First-principles data

Crystal  Symmetry  Case  Method  Remark  Result  measured
L21 AlCo$_2$Mn  -  Cu$_{\mathrm{Co}}$, Cu doping level: 6.25%  PBEsol  -  electronic density of states near the Fermi level (within about 0.4 eV) 0.597 states/eV per atom; DOS spin polarization near E$_F$ 52.97 %; net spin magnetization integrated over the cell 33.85 μB; maximum local spin moment 2.702 μB  -
BiCdBaF  P4/nmm  -  PBEsol  without LO-TO splitting  highest Γ-point phonon frequency 208 1/cm  -
europium (Eu)  P6$_3$/mmc  -  OFR2  -  net magnetic moment μ 7.45 Bohr magnetons per atom  -
(1 0 1)-oriented Pd$_2$Pt$_4$Mg$_2$B surface  I4/mmm  9.3 Å slab  r²SCAN+rVV10  -  vacuum work function 5.08 eV  -
W3Mo4  C2/m  (110) surface, 4.3 Å film  r2SCAN  -  electronic density of states near the Fermi level (within about 0.2 eV) 1.035 states/eV per atom  -
MoSeTe  P6$_3$mc  -  r²SCAN+rVV10  -  cell length a 3.426 Å; cell parameter along the c axis 13.61 Å  -
(1 0 0)-oriented Bi$_2$In$_3$Ca surface  C2/c  10.6 Å slab  r2SCAN  -  vacuum work function 4.16 eV  -
PtNi  C2/m  -  PBEsol  doubtful: it relaxed to a cell whose proportions differ from the given one's by over 8%  electronic density of states near the Fermi level (within about 0.4 eV) 1.494 states/eV per atom; DOS spin polarization near E$_F$ -39.09 %; maximum local spin moment 0.727 μB  Ni0.5Pt0.5 (alloy, Fm-3m): ordered moment 0.28 μB (for Ni, magnetic diffuse neutron scattering)
InNb$_4$Te$_4$Se$_4$  F$\bar{4}$3m  neutral Nb$_{\mathrm{Se}}$, calculated in a cell of 52 atoms  r²SCAN+SOC  doubtful: the cells may differ in a second way, such as a distortion that only some of them made, so their differences needn't come from the stated change  electronic density of states near the Fermi level (within about 0.4 eV) 0.428 states/eV per atom  -
Mo4ReS8Se2  Cm  sheet, 2 layers  LDA  doubtful: the average over energy may be far from the value at the Fermi level itself, and can even change the other way  electronic density of states near the Fermi level (within about 0.2 eV) 0.518 states/eV per atom  -
orthorhombic lanthanum orthotantalate  -  -  GAM  -  calculated energy band gap 3.17 eV  -
CrMn$_4$O$_8$  C2/m  Zn$_{\mathrm{Mn}}$ (site 2 of 3), site fraction 1/8  v2-sregTM  not the ground state  electronic density of states near the Fermi level (within about 0.4 eV) 0.216 states/eV per atom; DOS spin polarization near E$_F$ -53.16 %; net spin magnetization integrated over the cell 30.63 μB; maximum local spin moment 4.344 μB  -
RhNbTaTi  F$\bar{4}$3m  Mo$_{\mathrm{Ta}}$, site fraction 1/8  SCAN+rVV10  doubtful: it includes the strain energy of another functional's geometry  substitutional energy 0.30 eV  -
PtPdAgAl  P4mm  Cd substituting for Al, 1 in 8  r²SCAN+SOC  -  substitutional energy 2.14 eV  -
W$_3$MoZr$_4$Si$_4$  C2/m  -  r2SCAN  doubtful: the cell and its end members may not have kept one structure  energy of mixing ΔE$_{mix}$ (reference states: ZrMoSi and ZrWSi, both in space group I4/mmm) 0.25 meV atom⁻¹  -
Ba3Zn2Sn3Pb  Cm  -  PBEsol  -  ρ 6.390 g/cm^3; mean NN distance 2.939 Å; cell length a 12.88 Å; unit-cell edge length b 4.720 Å; cell parameter along the c axis 9.536 Å; β (conventional cell) 97.36 degrees  -
Ta3NbW8  P3m1  neutral W vacancy (site 1 of 8), 36-atom cell  PBEsol  -  electronic density of states near the Fermi level (within about 0.4 eV) 0.577 states/eV per atom  -
(1 1 0)-oriented GaNiRuMg surface  F$\bar{4}$3m  8.4 Å slab  BEEF-vdW  -  vacuum work function 4.36 eV  -
Zn$_2$Hg$_2$MgS$_5$  R3m  neutral O$_{\mathrm{i}}$, supercell size: 30 atoms, reference: pure elements  SevenNet-l3i5+D3(BJ) (machine-learned potential)  -  formation energy -0.47 eV  -
(11$\bar{2}$0)-oriented SnInSb surface  R3m  6.3 Å slab  r²SCAN+SOC  -  γ$_{surf}$ 0.31 J m⁻²  -
Ti3AuH3  Pm-3n  -  SG4  -  electronic density of states near the Fermi level (within about 0.4 eV) 0.545 states/eV per atom  -
InSiS$_3$  P$\bar{3}$1m  Al$_{\mathrm{Si}}$, site fraction 1/6  HSE06+D3(BJ)  doubtful: it includes the strain energy of another functional's geometry  substitutional energy 0.52 eV  -
Zn$_4$Ni$_4$Co$_4$Zr$_3$Hf  P$\bar{4}$3m  -  PET-OMat-S (machine-learned potential)  -  volume 14.0 Å3/atom  -
Y5Sc3As4P4  C2/m  -  r2SCAN  -  bulk modulus B 88 GPa  -
In2Ga4Te5Se  -  neutral Te vacancy (site 5 of 5) in a sheet, 36-atom cell  HSE06  doubtful  E$_{vac}$ − E$_{CBM}$ 3.64 eV  -
BaMg2Sn2  P4/nmm  (100) surface, 4.9 Å film  BEEF-vdW  -  vacuum work function 3.38 eV  -
NbCs$_2$SBr$_5$  I4mm  neutral Vac$_{\mathrm{Br}}$ (site 1 of 2), calculated in a cell of 36 atoms  r²SCAN+D3(BJ)-ATM  -  net spin magnetization integrated over the cell 1 μB; maximum local spin moment 0.466 μB  -
MgCd3S3Se  Pmmm  -  r2SCAN  -  elastic-constant Debye temperature T$_D$ 329.4 K  -
A15 PdV$_3$  Pm$\bar{3}$n  -  r²SCAN+rVV10  -  electronic density of states near the Fermi level (within about 0.4 eV) 1.248 states/eV per atom  -
CaFeSbO5  C2/c  neutral Xe interstitial, 32-atom cell  PBEsol+DMFT  -  maximum dynamically screened moment of a d shell in the paramagnetic state 4.706 μB; largest instantaneous d-electron local moment 4.734 μB  -
NiNbTe$_5$  P2$_1$/m  Co$_{\mathrm{Ni}}$, site fraction 1/4  r²SCAN+rVV10  -  substitutional energy 0.44 eV  -
AuKS$_3$  C2/c  -  HSE06  -  calculated min. direct gap 3.020 eV  -